Simulation summary

At the GGA-PBEsol level, the (11-20) surface of In2GaAs3 in P3m1 (4.2 Å film) shows a valence band maximum below the vacuum level of 5.17 eV.
At the GGA-PBEsol level, a (11-20)-oriented MoSi3C4 surface in P3m1 (film 6.2 angstroms in thickness) shows a valence band maximum below the vacuum level of 4.73 eV.
At the HSE06@PBE level, a (110)-oriented CsCl-type CsBr surface in Pm-3m (film 18.0 angstroms in thickness) shows a valence band maximum below the vacuum level of 6.05 eV. When CsBr (Pm-3m) is measured, the ionisation energy is 7.29 eV (photoelectric threshold).
At the HSE06@PBE level, an isolated sheet of InS in P6_3/mmc (layer count 2) shows a valence band maximum below the vacuum level of 6.58 eV.
At the HSE06@PBE level, a (10-11)-oriented InGaO3 surface in R-3 (film 8.6 angstroms in thickness) shows a valence band maximum below the vacuum level of 7.81 eV.
At the SCAN level, a (11-20)-oriented ordered Sc0.5Al0.5N surface in R-3m (film 6.1 angstroms in thickness) shows a valence band maximum below the vacuum level of 4.03 eV.
At the GGA-PBEsol level, a (001)-oriented KO4Br surface in I4_1/a (film 6.5 angstroms in thickness) shows a valence band maximum below the vacuum level of 7.58 eV.
At the LAK level, an isolated sheet of ordered GeS0.5Se0.5 in P2_1/m (layer count 2) shows a valence band maximum below the vacuum level of 4.71 eV. In the lab, GeS0.5Se0.5 (alloy, Pnma) shows an ionisation energy of 5.6 eV (XPS).
According to r2SCAN+rVV10, a (10-10)-oriented wurtzite AlP surface (film 6.7 angstroms in thickness) has a valence band maximum below the vacuum level of 5.99 eV.
According to GGA-PBEsol, the (11-20) surface of Ge2Sn in P-3m1 (6.3 Å film, hydrogen-capped) has a valence band maximum below the vacuum level of 4.63 eV.
At the HSE03 level, the (11-20) surface of TlBiSe2 in R-3m (10.8 Å film) shows a valence band maximum below the vacuum level of 4.63 eV.
According to rev-vdW-DF2, an isolated sheet of SnPt2S6 in C2/m (1-layer slab) has a valence band maximum below the vacuum level of 6.30 eV.
According to GGA-PBEsol, a (100) film of HfO2 (about 12 Å thick, with Se for the outermost O) has a valence band maximum below the vacuum level of 5.29 eV.
According to HSE, an isolated sheet of ordered In0.5Ga0.5Se0.5Te0.5 in R3m (1-layer slab) (remark: doubtful) has a valence band maximum below the vacuum level of 5.31 eV.
According to r2SCAN+D3(BJ), an isolated sheet of tetradymite (Bi2Te2S) in R-3m (1-layer slab) has a valence band maximum below the vacuum level of 5.65 eV.
At the PBE0@PBE level, a (11-20)-oriented ordered Cd0.5Zn0.5Te surface in R3m (film 6.6 angstroms in thickness) shows a valence band maximum below the vacuum level of 6.06 eV.
According to PBE+D3(BJ), the (100) surface of BAl2P2As in Imm2 (9.2 Å film) has a valence band maximum below the vacuum level of 5.50 eV.
According to AM05, a (010)-oriented BaSnS2 surface in P2_1/c (film 5.9 angstroms in thickness) has a valence band maximum below the vacuum level of 3.58 eV.
According to PBE0@PBE, a (100)-oriented Ag3PS4 surface in Pmn2_1 (film 15.1 angstroms in thickness) has a valence band maximum below the vacuum level of 6.74 eV.
At the DFT-LDA level, an isolated sheet of PbBr2 in R-3m (layer count 2) shows a valence band maximum below the vacuum level of 7.15 eV.
According to GGA-PBE, a (001)-oriented wolframite-type ScTaO4 surface (film 5.2 angstroms in thickness) has a valence band maximum below the vacuum level of 6.83 eV.
According to AM05, a neutral S vacancy in a sheet of WSSe (calculated in a cell of 36 atoms) (remark: doubtful) has a valence band maximum below the vacuum level of 5.62 eV.
At the GGA-PBE level, a (111)-oriented cubic CdF2 surface (film 15.8 angstroms in thickness) shows a valence band maximum below the vacuum level of 8.26 eV. Measurements on CdF2 (Fm-3m) find an ionisation energy of 11.7 eV (photoemission threshold, Ar-sputtered and annealed surface, UPS).
At the r²SCAN level, the (010) surface of Al4As3Sb in Cm (4.1 Å film) shows a valence band maximum below the vacuum level of 5.78 eV.